[r2SCAN] SrPtZn in P63/mmc, No. 194, on the lattice of BaPtZn (remark: doubtful): density of states within about 0.2 eV of the Fermi level = 0.410 states/eV per atom
[rVV10] Ba2BiSbO6 in C2/m: volume = 16 Å³/atom; vs measured: volume = 15.54 Å³/atom (diffraction)
[r2SCAN] LaLuAg2Cu2Zn6 in Imm2, +1.6% biaxial strain in the (010) plane: volume = 18 Å³/atom
[LDA] PtAu in P4/nmm, No. 129, 2 + 2 superlattice: volume = 16 Å³/atom